Calculated properties

Compound & Space group & Case & Functional & Remark & Net moment [μB/atom] & experiment \\
\hline
tetragonal Cr₈Co & No. 139 & +1.5% biaxial strain in the (001) plane & r2SCAN & doubtful & 0.38 & - \\
monoclinic PdCrS₄ & No. 10 & - & PBEsol+SOC & - & 0.39 & - \\
MgIr2CoC & P4/mmm & - & MS-B86bl & - & 0.31 & - \\
tetragonal FePd₆Pt & No. 123 & - & OFR2 & - & 0.65 & - \\
β-USi2 & P6/mmm & +2% biaxial strain in the (10-10) plane & HSE06 & - & 0.67 & - \\
tetragonal CoNi₂Sn & No. 123 & on the lattice of RhNi2Sn & LDA & - & 0.27 & - \\
tetragonal NiZrGeAs & No. 129 & - & TASK & doubtful: the run may have ended in a false, metastable or unconverged electronic or spin state & 0.08 & - \\
UPt5Al2 & I4/mmm & - & HISS & - & 0.25 & - \\
tetragonal Ru₂CoPt₄Cu & No. 123 & -1.5% biaxial strain in the (001) plane, other dimensions held & rVV10 & - & 0.53 & - \\
orthorhombic MnFe₈Ni₃ & No. 47 & at 7.5 GPa & HSE06 & - & 2.51 & - \\
orthorhombic ErSeI & No. 59 & +0.5% biaxial strain in the (001) plane & HSE06+D3(BJ) & not the ground state & 1.00 & - \\
orthorhombic WMn₂B₄ & No. 71 & - & r2SCAN & - & 0.60 & - \\
tetragonal Hf₃FeIr₂ & No. 123 & -1.2% biaxial strain in the (001) plane & r2SCAN & doubtful & 0.28 & - \\
tetragonal Pu₂Rh₂In & No. 127 & - & HSE06 & - & 2.03 & - \\
tetragonal CoCuO₄ & No. 109 & at 12 GPa & MS0 & - & 0.34 & - \\
hexagonal BaSrCo₂O₆ & No. 187 & - & r2SCAN & - & 0.20 & - \\
Ba2VO3H & Immm & at 3 GPa & r2SCAN & - & 0.00 & - \\
orthorhombic Mn₅Co₆Si & No. 71 & - & BEEF-vdW & - & 1.75 & - \\
tetragonal Fe₅Pb & No. 123 & spins ferromagnetic & PBEsol & - & 2.05 & - \\
monoclinic C₁₂H₂₄MnN₆O₂S₄ & No. 14 & - & LDA+U & - & 0.10 & - \\
hexagonal CsVCl₃ & No. 194 & +1.5% biaxial strain in the (0001) plane & r2SCAN & doubtful: the run may have ended in a false, metastable or unconverged electronic or spin state & 0.45 & - \\
kagome FeGe & - & - & PBEsol+SOC & - & 0.64 & FeGe (cubic B20, P213): saturation moment per atom = 0.5 μB \\
Y3FeAl5 & P-62m & - & SOGGA & not the ground state & 0.15 & - \\
tetragonal CeRu₂As₂ & No. 139 & +2% biaxial strain in the (001) plane & r2SCAN & - & 0.13 & unstrained CeRu2As2 (I4/mmm): saturation moment per atom = 0.234 μB (powder, in a saturating field, along c, 2 K, high-field magnetisation along the easy axis) \\